First-principles data

compound; space group; case; theory; result; lab value
Cu6Si; R-3m; -; r2SCAN meta-GGA; electronic density of states near the Fermi level (within about 0.2 eV) 0.272 states/eV per atom; -
BaPRu2Si; I4mm; -1% axial strain in the [001] direction; r2SCAN+SOC; "electronic density of states near the Fermi level (within about 0.2 eV) 0.403 states/eV per atom; strain energy Es 0.314 meV per atom; uniaxial stress (+ tensile, − compressive) -0.590 GPa"; -
C2CoPu; Amm2; -; GGA-PBEsol; "electronic density of states near the Fermi level (within about 0.2 eV) 1.765 states/eV per atom; Fermi-surface average of vF 0.815 10⁵ m/s; near-EF spin polarization 87.34 %; maximum spin magnetic moment on a single atom 4.341 μB"; -
CMoSi2TiY2; Cm; -; HSE12+SOC; electronic density of states near the Fermi level (within about 0.2 eV) 0.267 states/eV per atom; -
HgS; P63/mmc; -; HSE06+D3(BJ); "electronic density of states near the Fermi level (within about 0.2 eV) 0.124 states/eV per atom; energy per atom referenced to the P3221 structure 228.6 meV per atom"; -
Ni3AgSn2Sb; Cm; -; optB86b-vdW; electronic density of states near the Fermi level (within about 0.2 eV) 0.471 states/eV per atom; -
Cu4Ti3; I4/mmm; -; r2SCAN meta-GGA; "electronic density of states near the Fermi level (within about 0.2 eV) 0.390 states/eV per atom; near-EF spin polarization -7.22 %; maximum spin magnetic moment on a single atom 0.386 μB"; ordered moment = 0.17 μB (single crystal, for Ti, 5 K, single-crystal neutron diffraction)
GaGe; F-43m; -; WC; "electronic density of states near the Fermi level (within about 0.2 eV) 0.579 states/eV per atom; Fermi-surface average of vF 7.663 10⁵ m/s"; -